Experiment gives undoped ZrSiO4 (phase not stated) a band gap of 6.5 eV.
Q: What does DD-r²SCANH give for Se_Si in scheelite-type zirconium silicate (substitution level 1/4)?
A: The theoretical largest gap near EF is 5.168 eV and the theoretical E_LUMO − E_HOMO is 5.168 eV.

Measurements on Bi2Te2Se (R-3m) find a band gap of 0.29 eV (maximum of Bi2Te3-Bi2Se3 alloy series, near this composition).
Q: What does r²SCANh give for kawazulite (Bi2Te2Se)?
A: The theoretical largest gap near EF is 0.948 eV and the theoretical E_LUMO − E_HOMO is 0.948 eV.

Q: What does r2SCAN give for MgBeCd2Te4 (space group P1)?
A: The theoretical largest gap near EF is 1.898 eV and the theoretical E_LUMO − E_HOMO is 1.898 eV.

Measurements on Sr2CdTeO6 (P21/c) find a band gap of 3.8 eV (powder, diffuse reflectance).
Q: What does MVS give for Sr2CdTeO6 (space group C2/m)?
A: The theoretical largest gap near EF is 2.984 eV and the theoretical E_LUMO − E_HOMO is 2.984 eV.

Task: estimate the BEEF-vdW result for Al_Zn in Sr2ZnO3 (space group C2/c) (substitution level 1/4).
Answer: theoretical largest gap near EF 2.416 eV and theoretical E_LUMO − E_HOMO 0.000 eV

Task: estimate the r2SCAN result for neutral V_Te (next to 2 In) in In2Ga2STe5 (space group Cm) (30 atoms per supercell).
Answer: theoretical largest gap near EF 0.244 eV and theoretical E_LUMO − E_HOMO 0.244 eV

Q: What does DSH give for Ga_Si (site 1 of 2) in delta′-strontium metasilicate (space group P2_1/c) (substitution level 1/8) (remark: doubtful)?
A: The theoretical largest gap near EF is 5.125 eV.

Task: estimate the DD-RSH-CAM result for tristrontium silicate (space group P4/ncc).
Answer: theoretical largest gap near EF 7.335 eV and theoretical E_LUMO − E_HOMO 7.335 eV

Task: estimate the HSE06 result for S substituting for O (4-fold site) in LiScSi2O6 (space group C2/c) (1 in 24).
Answer: theoretical largest gap near EF 5.816 eV and theoretical E_LUMO − E_HOMO 5.816 eV

Task: estimate the optB86b-vdW result for NaMg7C12 (space group C2/m) (short dopant–dopant distance) (remark: doubtful: the cells may be in different spin or electronic states, so their differences needn't come from the stated change).
Answer: theoretical largest gap near EF 1.584 eV

Experiment gives undoped CdP2 (phase not stated) a band gap of 1.93 eV (approximate).
Task: estimate the OFR2 result for In_P (site 1 of 2) in orthorhombic cadmium diphosphide (substitution level 1/32).
Answer: theoretical largest gap near EF 0.552 eV and theoretical E_LUMO − E_HOMO 0.552 eV

Q: What does revTPSS give for Si_Ga (site 2 of 4) in InGa4AlP6 (space group Pmm2) (substitution level 1/8)?
A: The theoretical largest gap near EF is 1.087 eV and the theoretical E_LUMO − E_HOMO is 0.000 eV.

Q: What does HSE06 give for O_N in Al4NP3 (space group Cm) (x_O = 25%)?
A: The theoretical largest gap near EF is 1.458 eV and the theoretical E_LUMO − E_HOMO is 0.000 eV.

Task: estimate the HSE06 result for neutral V_N (next to 3 Ca and 3 Ta) in CaMgTaN3 (space group P2_1/m) (24 atoms per supercell).
Answer: theoretical largest gap near EF 0.971 eV and theoretical E_LUMO − E_HOMO 0.000 eV

Task: estimate the evGW@r²SCAN result for neutral V_Te in CdZn2STe2 (space group I-4m2) (30 atoms per supercell).
Answer: theoretical largest gap near EF 2.439 eV and theoretical E_LUMO − E_HOMO 2.439 eV

Measurements on undoped LaAlO3 (R-3c) find a band gap of 5.6 eV (single crystal, optical measurement).
Q: What does optB88-vdW give for Rh_Al in rhombohedral perovskite LAO (substitution level 1/8)?
A: The theoretical largest gap near EF is 2.629 eV and the theoretical E_LUMO − E_HOMO is 2.629 eV.